* SiBrCl2 [C2/m]: r2SCAN calculated band gap 5.16 eV
* Zn₃ScGaO₆ [R3m]: r2SCAN calculated band gap 2.14 eV
* In₂SeS [P6̄m2]: G0W0 with spin-orbit coupling calculated band gap 1.57 eV
* Tb₃MgCd₂ [Cmmm]: r2SCAN (remark: 4f levels left out) calculated band gap 0.00 eV
* CsPrHgSe₃ [Cmcm]: HSEsol (remark: 4f levels left out) calculated band gap 2.19 eV
* AgIn₅Te₈ [P4̄2m]: DD-RSH-CAM with spin-orbit coupling calculated band gap 1.09 eV; vs lab value: band gap = 1.11 eV (optical)
* Sc4Al4O11 [P1]: HSE06 calculated band gap 2.63 eV
* AlGeTe₃ [R3̄]: HSE06 calculated band gap 1.72 eV
* Ag₃Se₄Cl [R3m]: HSE06 calculated band gap 1.38 eV
* Sb₃Te₂ [P3̄m1]: vdW-DF3-opt2 calculated band gap 0.00 eV
* BaAg2SiS4 [I-42m]: HSE06 calculated band gap 2.01 eV; vs lab value: band gap = 2.2 eV (tetragonal)
* Cd4Al6O12S [I-43m]: HSE06 calculated band gap 4.36 eV